## Co1 Cu1 La2 Sb4 in P-4m2, #115, +1.5% (001) biaxial strain, out-of-plane dimension fixed
PBEsol results
remark: doubtful
net magnetic moment μ: 0.08 Bohr magnetons per atom

## In1 S2 Si2 V1 in P4mm, #99
revTPSS results
DOS near EF (about ±0.2 eV): 0.448 states/eV per atom
spin polarisation in the vicinity of the Fermi level: 53.16 %
highest spin moment of any atom: 0.841 Bohr magnetons

## chalcopyrite CuBS2, (001) plane strained biaxially by -0.5%
PBEsol results
lattice constant a: 4.913 angstrom
cell length c: 9.063 angstrom
crystal density: 4.204 g/cm3
mean nearest-neighbor separation: 2.010 angstrom
minimum distance from S to its nearest neighbors: 1.936 angstrom
maximum first-shell bond length around sulfur: 1.936 angstrom
measured: unstrained CuBS2 (I-42d): a = 5.044, c = 8.947 Å (powder X-ray diffraction)

## ordered In0.5Al1.5O3 in Cm, #8, (100) plane strained biaxially by -0.75%
PBEsol results
conduction-band effective mass: 0.34 m0